Simulation summary

Within optB88-vdW, pyrite-type CoSe2 is found to have a volume of 16.8 Å^3/atom. Experiment gives it a volume of 16.76 Å³/atom (diffraction).